First-principles data

Calculations on WMoIrRu (space group #47) with GGA-PBEsol yield a Poisson's ratio ν_H in the Hill approximation of 0.285, a longitudinal wave velocity of the polycrystalline aggregate of 5.842 km s⁻¹, an isotropic aggregate V_S of 3.203 km s⁻¹ and an elastic-constant Debye temperature T_D of 435.7 K. Calculations on La7YSe12 (space group C2) with PET-OMAD-S (machine-learned potential) yield a bulk modulus B of 33 GPa. Calculations on Na2In2Se3Te (space group C2) with SevenNet-l3i5 (machine-learned potential) yield a cell volume per atom of 34 Å^3/atom. With MS1, we obtain for ordered CuInS0.5Te0.5Se (space group #5) a ΔE_mix vs. C2 Cu2In2SSe3 and C2 Cu2In2STe3 of 5.375 meV per atom. Calculations on TiPtRhZn (space group I-4m2) with GGA-PBEsol yield a room-temperature resistivity of 10 μΩ-cm. Calculations on Sc2Ni2Sn (space group Immm) with vdW-DF2 yield a DOS within ~0.2 eV of E_F of 0.655 states/eV per atom. With SevenNet-l3i5 (machine-learned potential), we obtain for ZnAlPO (space group #29) a cell volume per atom of 16 Å^3/atom. Calculations on Ti2MoAu (space group #225) with r²SCAN yield an electron-phonon coupling strength λ of 0.423 and a mean free path l_e of conduction electrons at 300 K of 4.054 nm. With PET-OMAD-S (machine-learned potential), we obtain for manganese monosilicide (MnSi) (space group #221) a cell volume per atom of 11 Å^3/atom. When MnSi (P213) is measured, the volume is 11.84 Å³/atom (diffraction). Calculations on Ba2IrAuN (space group #123) with SevenNet-0 (machine-learned potential) yield an E_form of -0.6 eV atom⁻¹. Calculations on TlGaF4 (space group P4/mmm) with GGA-PBEsol (remark: without LO-TO splitting) yield a highest Γ-point phonon frequency of 616 cm⁻¹. Calculations on ordered Cd0.25Hg0.25Zn0.5Se (space group #8) (uniaxial ε_[100] = +2%, ε_⊥ = 0) with GGA-PBEsol (remark: without LO-TO splitting) yield a highest Γ-point phonon frequency of 204 cm⁻¹. With DFT-LDA, we obtain for half-Heusler HfIrBi (space group #216) a longitudinal wave velocity of the polycrystalline aggregate of 3.994 km s⁻¹, an isotropic aggregate V_S of 2.005 km s⁻¹ and an elastic-constant Debye temperature T_D of 242.3 K. Calculations on ramsdellite titanium dioxide (space group #62) (-1.2% isotropic strain within the (100) plane) with r²SCAN yield a cell volume per atom of 11 Å^3/atom. As measured, unstrained TiO2 (Pnma) has a volume of 11.43 Å³/atom (diffraction). Calculations on K3WO3F3 (space group #146) with r2SCAN+D3(BJ) yield a cell volume per atom of 17 Å^3/atom. Calculations on K2MoF5 (space group P4/mmm) with r²SCAN (remark: not the ground state; doubtful: two programs disagree under PBEsol) yield a magnetization M of 0.4 μ_B/atom.